| Crystal | Space group | Case | Theory | Result | observed |
|---|---|---|---|---|---|
| YNbO4 (yttrium orthoniobate) | P-4m2 | - | GGA-PBE | calculated electronic band gap 1.69 eV | YNbO4 (monoclinic fergusonite, C2/c): band gap 4.56 eV (powder, 300 K, diffuse reflectance) |
| rock-salt magnesia | - | at 20 GPa | rigid-ion Morse (force field) | V/N 8.7 A^3/atom | MgO (Fm-3m) at ambient pressure: volume 9.34 Å³/atom (diffraction) |